DFT results

Compound	Space group	System	Theory	Result	lab value
In₂Al₃SbAs₄	C2	-	HSE06	calculated VBM–CBM gap 1.67 eV	-
ordered Ba₀.₅Sr₀.₅F₂	P6̄	-	r²SCAN	calculated VBM–CBM gap 7.17 eV	-
Li5TmOs2Al2	R-3m	-	PBE	ΔHf -0.11 eV per atom	-
LiAlPoTe	I2₁2₁2₁	-	HSEsol	magnetic moment 0.00 μB/atom	-
Ba4O3(OH)2	P-3m1	-	r²SCAN+rVV10	magnetic moment 0.00 μB/atom	-
NdIr₂	Fd3̄m	-	PBE	cell volume per atom 19.0 Å3/atom	volume 18.33 Å³/atom (diffraction)
GdZrTl	P63/mmc	-	PBE	cell volume per atom 26.2 Å3/atom	-
LiNiF₄	I4₁md	-	r²SCAN+U	mass density 3.85 g/cm^3	-
Na₂AgBr₃	P4/nmm	-	HSE06	calculated Eg (direct) 2.78 eV	-
β-NaCaAlF₆	-	-	GW (G₀W₀@r²SCAN)	calculated VBM–CBM gap 12.48 eV	-
Zr2AlN	P63/mmc	compare: mixture	PBE against the same mixture	PBE decomposition energy Ed (compound minus competing-phase mixture) 24 meV/atom	-
ordered MnSb₀.₂₅As₀.₇₅	P6̄m2	-	r²SCAN	ΔHf -0.37 eV per atom	-